Calculated properties

* ZrSiC2 in P3m1, (11-20) surface, 6.6 Å film: DFT-HSE06 (remark: doubtful: the cells may differ in a second way, such as a distortion that only some of them made, so their differences needn't come from the stated change) calculated energy gap 1.24 eV
* B6C3SeS2, sheet: DFT-PBEsol (remark: doubtful) VBM depth below vacuum 4.81 eV
* trigonal TaSnSe4 in P-3m1, Sb dopant on a Ta site (Sb_Ta), substituted fraction x = 1/4: PBE+D3(BJ) lattice parameter a 3.745 Å, unit-cell parameter c 11.96 Å, average of the 6 shortest interatomic distances from the doping site 2.769 Å, relative change in mean atomic volume 3.887 %
* Hf2Ge in I4/mcm: DFT-PBEsol calculated energy gap 0.00 eV; vs measured: band gap 0 eV (metallic, no gap)
* orthorhombic SnGeSi2O8 in Cmmm, neutral missing O atom (v_O) (next to 1 Ge and 2 Si), 24-atom supercell: DFT-PBE mean outward displacement of first-shell atoms from the defect site -0.157 Å, greatest distance moved by any host atom 0.753 Å
* MgCd4Se5 in R3m, (11-20) surface, 6.5 Å film: DFT-PBE γ_surf 0.32 J/m²
* rhombohedral RuNiAl4 in R-3m: DFT-PBEsol ΔE_f -0.34 eV per atom
* hexagonal ordered Sn0.5Ge0.5 in P-6m2, (0001) facet, H-terminated 7.2 Å slab: DFT (LDA) conduction band minimum below the vacuum level 4.24 eV
* PbSnSTe in R3m: DFT (LDA) calculated maximum bandgap in the neighbourhood of the Fermi energy 0.200 eV, calculated HOMO-LUMO energy gap ΔE_HL 0.200 eV
* arsenopyrite-type RuSbTe in P21/c, (001) surface, 6.1 Å film: DFT (LDA) VBM depth below vacuum 4.89 eV
* orthorhombic WS2 in Pmn21, freestanding sheet, 1-layer-thick film: rev-vdW-DF2 (remark: doubtful) work function Φ 5.78 eV; vs measured: WS2 (2H monolayer, P63/mmc): work function 4.95 eV (monolayer, doped, UPS)
* rhombohedral TaCo2Ni in R-3m: DFT-PBEsol mean atomic volume 11.6 Å³ per atom
* rhombohedral InSe in R3m, freestanding sheet, 3-layer: HSE06@PBE calculated E_g^dir 1.430 eV; vs measured: bulk InSe (rhombohedral, R3m): smallest direct gap 1.35 eV
* tetrataenite (FeNi), (110) facet, 3.5 Å thick: AM05 electronic density of states near the Fermi level (within about 0.2 eV) 1.038 states/eV per atom, spin polarisation of the electronic states near the Fermi level -61.11 %, max. atomic spin moment m_s 2.873 μ_B
* beta-Na3SbS4, (001) facet, 7.1 Å thick: DFT-r2SCAN γ_surf 0.25 J/m²
* monoclinic In4GaSb3As2 in Cm: DFT-PBEsol ΔE_f -0.13 eV per atom